DFT results

When FeSi-type ruthenium monosilicide (P2_13, #198) is calculated with r2SCAN, the mean atomic volume is 13.0 A^3/atom. We ran PBE on As1 Ga2 N3 Sb2 (Cm, #8) and found that its mean atomic volume is 20.1 A^3/atom. When Hf3TiC2N2 (P4mm) is calculated with PBE, the mean atomic volume is 11.7 A^3/atom. When Ga1 In1 O3 (R32, #155) is calculated with LDA, the mean atomic volume is 11.0 A^3/atom. Experimentally, Ga1 In1 O3 (P63/mmc) has a volume of 11.42 Å³/atom (diffraction).